Computed values

cubic Hg$_4$SSe$_3$ (No. 215) | Stillinger-Weber (force field) | volume 27.4 Å³/atom
Ruddlesden-Popper Ba$_3$S$_7$Zr$_2$ (No. 139), -1.6% isotropic strain within the (001) plane | HSEsol | calculated band gap 1.20 eV [measured: unstrained Ba3S7Zr2 (P42/mnm): band gap = 1.28 eV (single crystal, 295 K, photoluminescence peak)]
trigonal Mg$_4$O$_8$SiSn (No. 156), +1% axial strain in the [0001] direction | MACE-MPA-0 (machine-learned potential) | energy relative to the unstrained cell 0.890 meV/atom | uniaxial stress, positive in tension 2.438 GPa
orthorhombic CrSi$_6$Zr$_2$ (No. 21), (100) in-plane biaxial strain of -3.6%, no out-of-plane cell relaxation | PBE | density of states within about 0.2 eV of the Fermi level 0.295 states/eV per atom | energy relative to the unstrained cell 50.33 meV/atom | mean in-plane stress, positive in tension -16.17 GPa